Within DFT (LDA), ordered GeZr0.5Ti0.5O3 (Pmm2, orthorhombic) is found to have a minimum optical phonon frequency ω_min at the Γ point (imaginary modes negative) of -182.8 1/cm.
Within GFN1-xTB (tight binding), AlB5N3As3 (C2) is found to have a minimum optical phonon frequency ω_min at the Γ point (imaginary modes negative) of -120.8 1/cm.
MnFePtNi9 (P4mm) was studied in PET-OMat-S (machine-learned potential), where its minimum optical phonon frequency ω_min at the Γ point (imaginary modes negative) equals 92.18 1/cm.
LaSiGeTaO8 (I-4m2, tetragonal) was studied in SevenNet-0 (machine-learned potential), where its minimum optical phonon frequency ω_min at the Γ point (imaginary modes negative) equals 89.97 1/cm.
Within PET-OMAD-S (machine-learned potential), NbSnC2 (P-3m1) is found to have a minimum optical phonon frequency ω_min at the Γ point (imaginary modes negative) of -147.7 1/cm.
AlB2-type vanadium diboride was studied in DFT-r2SCAN, where its minimum optical phonon frequency ω_min at the Γ point (imaginary modes negative) equals 478.2 1/cm.
Within DFT-PBE, InLiO (P4/mmm, tetragonal) (+1.5% biaxial strain in the (001) plane, other dimensions held) is found to have a minimum optical phonon frequency ω_min at the Γ point (imaginary modes negative) of 63.06 1/cm.
fluorite-type nickel disilicide was studied in DFT-r2SCAN, where its minimum optical phonon frequency ω_min at the Γ point (imaginary modes negative) equals 319.7 1/cm.
Within DFT (LDA), VFe2Al (Fm-3m, cubic) (-4.5% uniaxial strain along [001], other dimensions held) is found to have a minimum optical phonon frequency ω_min at the Γ point (imaginary modes negative) of 266.5 1/cm.
NaZn2Ge2 (I4/mmm, tetragonal) (+2% uniaxial strain along [001]) was studied in MACE-MPA-0 (machine-learned potential), where its minimum optical phonon frequency ω_min at the Γ point (imaginary modes negative) equals 26.12 1/cm.
MgZn2Te3 (Imm2, orthorhombic) (+1% biaxial strain in the (001) plane) was studied in DFT-PBEsol, where its minimum optical phonon frequency ω_min at the Γ point (imaginary modes negative) equals 50.05 1/cm.
Ga2InP2As (Imm2, orthorhombic) was studied in GFN1-xTB (tight binding), where its minimum optical phonon frequency ω_min at the Γ point (imaginary modes negative) equals 53.67 1/cm.
Ca2TiSnO6 (P4/mmm, tetragonal) was studied in DFT (LDA), where its minimum optical phonon frequency ω_min at the Γ point (imaginary modes negative) equals -151.7 1/cm, its orientationally averaged electronic relative permittivity ε_r,∞ equals 4.966, its static refractive index n(0) averaged over directions equals 2.229 and its signed birefringence (n_ε − n_ω) equals -0.027.
ScSbSe3 (R3m) was studied in DFT (LDA), where its minimum optical phonon frequency ω_min at the Γ point (imaginary modes negative) equals 59.36 1/cm.
Within DFT-PBE, K3Cl2Br (P-6m2, hexagonal) is found to have a minimum optical phonon frequency ω_min at the Γ point (imaginary modes negative) of 50.92 1/cm and an orientationally averaged electronic relative permittivity ε_r,∞ of 2.363.
alpha-lanthanum carbide (+1.6% uniaxial strain along [001]) was studied in MACE-MPA-0 (machine-learned potential), where its minimum optical phonon frequency ω_min at the Γ point (imaginary modes negative) equals 258.6 1/cm.
Within DFT-PBEsol, ZrMoSi2 (Pmm2, orthorhombic) is found to have a minimum optical phonon frequency ω_min at the Γ point (imaginary modes negative) of 167.0 1/cm.
Within DFT-PBE, ZrNF (zirconium nitride fluoride) (F-43m, cubic) is found to have a minimum optical phonon frequency ω_min at the Γ point (imaginary modes negative) of 234.0 1/cm.
CaF2 (calcium difluoride) (Fm-3m, cubic) (+2.25% shear strain between [001] and [110]) was studied in DFT-r2SCAN, where its minimum optical phonon frequency ω_min at the Γ point (imaginary modes negative) equals 251.8 1/cm, its orientationally averaged electronic relative permittivity ε_r,∞ equals 2.192 and its static refractive index n(0) averaged over directions equals 1.480. When unstrained CaF2 (fluorite, Fm-3m) is measured, the electronic permittivity is 2.05 (300 K, FT-IR reflectivity and transmittance with Lorentz fit) and the refractive index is 1.434 (visible light).
PbLa2ZrO6 (I-42m, tetragonal) was studied in SevenNet-l3i5 (machine-learned potential), where its minimum optical phonon frequency ω_min at the Γ point (imaginary modes negative) equals -269.5 1/cm.
Within DFT-PBEsol, Sr2HfTaO6 (I4/m, tetragonal) is found to have a minimum optical phonon frequency ω_min at the Γ point (imaginary modes negative) of -43.58 1/cm.
Within DFT-PBE, Ba2ScTaO6 (P4/mmm, tetragonal) (-3.6% biaxial strain in the (001) plane) is found to have a minimum optical phonon frequency ω_min at the Γ point (imaginary modes negative) of -61.01 1/cm.
α-germanium(II) telluride (R3m, rhombohedral) was studied in DFT-r2SCAN, where its minimum optical phonon frequency ω_min at the Γ point (imaginary modes negative) equals 102.7 1/cm.
Within DFT (LDA), rhombohedral moly disulfide (-1.5% biaxial strain in the (0001) plane) is found to have a minimum optical phonon frequency ω_min at the Γ point (imaginary modes negative) of 295.2 1/cm.
Within DFT-PBE, ordered Sn0.5Si0.5C (P63mc, hexagonal) (-0.5% uniaxial strain along [0001]) is found to have a minimum optical phonon frequency ω_min at the Γ point (imaginary modes negative) of 83.64 1/cm and an orientationally averaged electronic relative permittivity ε_r,∞ of 8.416.
Within revPBE+D3, ordered ZnS0.5Se0.5 (P-4m2, tetragonal) is found to have a minimum optical phonon frequency ω_min at the Γ point (imaginary modes negative) of 70.84 1/cm.
Within MACE-MPA-0 (machine-learned potential), ZrTaSi2 (Pm) is found to have a minimum optical phonon frequency ω_min at the Γ point (imaginary modes negative) of 69.25 1/cm.
Within DFT-PBE, ScTaO4 (scandium orthotantalate) (Cmmm, orthorhombic) is found to have a minimum optical phonon frequency ω_min at the Γ point (imaginary modes negative) of -53.89 1/cm.
ordered Al0.5Ga0.5N (P3m1, trigonal) (-3% biaxial strain in the (11-20) plane, other dimensions held) was studied in PET-MAD-S 1.6 (machine-learned potential), where its minimum optical phonon frequency ω_min at the Γ point (imaginary modes negative) equals 188.2 1/cm.
Within MACE-MPA-0 (machine-learned potential), HgTi3 (Pm-3m, cubic) is found to have a minimum optical phonon frequency ω_min at the Γ point (imaginary modes negative) of 114.0 1/cm.
TiSiO4 (titanium orthosilicate) (Cmmm, orthorhombic) was studied in rigid-ion Morse (force field), where its minimum optical phonon frequency ω_min at the Γ point (imaginary modes negative) equals 38.60 1/cm.
Within RPBE, MgSiN2 (P3m1) (+1.5% biaxial strain in the (0001) plane) is found to have a minimum optical phonon frequency ω_min at the Γ point (imaginary modes negative) of 213.9 1/cm.